First-principles data

When Mg2ZnO3 (Immm) is calculated with r2SCAN meta-GGA, the calculated Eg is 3.6 eV. We ran r2SCAN meta-GGA on orthorhombic Mo2NiB2 (010) (d_slab = 4.5 Å) and found that its calculated Eg is 0.0 eV. When bulk Mo2NiB2 (Immm) is measured, the band gap is 0 eV (metallic, no gap). When a free-standing 2D crystal of ordered Sn0.5Ge0.5Se (P21/m, no. 11) (1-layer) is calculated with HSE06@PBE, the calculated Eg is 1.3 eV. When CsCl-type CsI (Pm-3m, no. 221) is calculated with PBE+D3(BJ), the calculated Eg is 4.0 eV. Measurements on it find a band gap of 6.2 eV. When Sr2HfZrO6 (I4/m) is calculated with DFT (PBE), the calculated Eg is 3.9 eV. When a free-standing 2D crystal of rhombohedral WS2 (N = 3 layers) is calculated with PBE0@PBE, the calculated Eg is 2.3 eV. Experimentally, WS2 (3-layer polytype, R3m) has an optical gap of 1.7 eV (nanostructure, 2 layers, photoluminescence). We ran DFT-LDA on CdPb (11-20) (R-3m, no. 166) (d_slab = 6.8 Å) and found that its calculated Eg is 0.0 eV. We ran PBE0@PBE on the (11-20) surface of AlGaN2 (P3m1) (7.9 Å film) and found that its calculated Eg is 4.1 eV. We ran LDA (VWN) on ordered SnPbSe0.5S1.5 (P4/mmm, no. 123) and found that its calculated Eg is 0.0 eV. When α-CsPbBr3 is calculated with r2SCAN meta-GGA, the calculated Eg is 2.0 eV. We ran DFT (PBE) on the (11-20) surface of Ge5Si2C (P3m1) (7.5 Å film) and found that its calculated Eg is 0.2 eV. When PbCaH4 (100) (Pmn21, no. 31) (d_slab = 7.2 Å) is calculated with DFT (PBE), the calculated Eg is 1.1 eV.